Within hybrid DFT (HSE06), CuAu-ordered GaAs0.5P0.5 (P-4m2, tetragonal) is found to have a calculated bandgap of 1.70 eV. Experimentally, GaAs0.5P0.5 (alloy, F-43m) has a band gap of 2.0 eV (300 K).

The (110) facet of NbRu2Al (P4/mmm, tetragonal) (6.6 Å thick) was studied in DFT-PBEsol (remark: doubtful: it includes the strain energy of another functional's geometry), where its surface energy σ equals 2.70 J m-2.

A slab model of the (100) surface of Ag2NiSn (slab thickness of about 9 Å, indexed in the ordered cell, Ni atoms nearest the surface replaced with Co) was studied in DFT-PBEsol, where its magnetization M equals 0.15 μB/atom.

ordered FeSe0.25Te0.75 (Fmm2, orthorhombic) was studied in DFT-PBEsol, where its average DOS within approximately ±0.4 eV of the Fermi level equals 0.782 states/eV per atom, its spin polarisation near the Fermi level equals 0.41 % and its largest local magnetic moment (spin contribution) equals 1.806 Bohr magnetons.

Within DFT-PBEsol, Sc substituting for Ti in a sheet of TiSe2 (14.3% Sc) is found to have a work function φ of 5.63 eV.

Within DFT (LDA), silicon incorporated on the indium sublattice in ordered In0.5Ga0.5AlO3 (R3, rhombohedral) (substitution level 1/4) (remark: doubtful: it includes the strain energy of another functional's geometry) is found to have a substitutional energy of -0.07 eV.

Within DFT (LDA), a 2D form of GaTe (R3m, rhombohedral) (1L nanosheet) is found to have a calculated min. direct gap of 1.715 eV. Experimentally, GaTe (P63/mmc) has a smallest direct gap of 1.45 eV (film, optical transmission).

Platinum incorporated on the palladium sublattice in PdNiSi2 (P2_1/m, monoclinic) (substitution level 1/8) was studied in DFT-PBE, where its unit-cell edge length a equals 5.419 Å, its cell parameter along the b axis equals 3.412 Å, its cell parameter along the c axis equals 5.932 Å, its ⟨d_NN⟩ (dopant site, 10-fold coordination) equals 2.642 Å and its relative change in mean atomic volume equals 0.134 %.

θ-Al2Cu (I4/mcm, tetragonal) was studied in DFT-PBE, where its average DOS within approximately ±0.2 eV of the Fermi level equals 0.347 states/eV per atom.

Within r²SCAN+rVV10, ordered YAl1.5Ga0.5N3 (P1, triclinic) (remark: doubtful: it includes the strain energy of another functional's geometry) is found to have an enthalpy of formation of -1.58 eV per atom.

Within DFT-PBE, the (010) surface of Ni2Ge (Pnma) (5.8 Å film) is found to have a surface energy σ of 1.52 J m-2.

Ta2W2CN3 (Imm2, orthorhombic) was studied in PET-OMat-S (machine-learned potential), where its bulk modulus equals 346 GPa.

A 2D form of BiSbTe3 (C2/m, monoclinic) (2-layer) was studied in PBE+D3(BJ), where its VBM depth below vacuum equals 4.79 eV.

Within HSE03, InAl5N6 (Cm, monoclinic) is found to have a calculated largest energy gap near the Fermi level of 3.703 eV and a calculated gap between the highest occupied and lowest unoccupied levels of 3.703 eV.

SnGeSi4 (C2221) was studied in AM05, where its cell volume per atom equals 22.9 Å³ per atom.

Within DFT-PBE, a sheet of Sn3Ge3H2 is found to have a work function φ of 4.03 eV.

The (110) facet of Ba2PtH6 (Cmce, orthorhombic) (10.9 Å thick) was studied in DFT-PBEsol, where its surface energy σ equals 0.56 J m-2.

Cl substituting for Te in a sheet of HfTeS2 (12.5% Cl) was studied in RPBE, where its average DOS within approximately ±0.4 eV of the Fermi level equals 0.140 states/eV per atom.

Ba2BiNbO6 (I4/m) was studied in optB88-vdW, where its CBM effective mass equals 0.56 m₀.

Cs2CdF4 (I4/mmm) was studied in DFT-PBE, where its cell volume per atom equals 22.2 Å³ per atom.

Within WC, the (11-20) facet of ordered Mg0.2Zn0.8Te (R3m, rhombohedral) (6.5 Å thick) is found to have a conduction band minimum below the vacuum level of 3.51 eV.

Within DFT (LDA), the (110) surface of Heusler MnCo2Si (Fm-3m) (7.8 Å film) is found to have a magnetization M of 1.03 μB/atom.

Within r²SCAN+D3(BJ), a neutral hydrogen vacancy in Mg2H2O3 (P-3m1, trigonal) (supercell of 28 atoms) is found to have a mean radial shift ⟨Δr⟩ of the defect's first neighbours (negative if inward) of 0.083 Å and a maximum atomic displacement in the host lattice of 0.297 Å.

A slab model of the (111) surface of CeAl3 (approximately 10 Å thick, with Mg on the outermost Ce sites) was studied in DFT-PBEsol, where its average DOS within approximately ±0.2 eV of the Fermi level equals 0.966 states/eV per atom.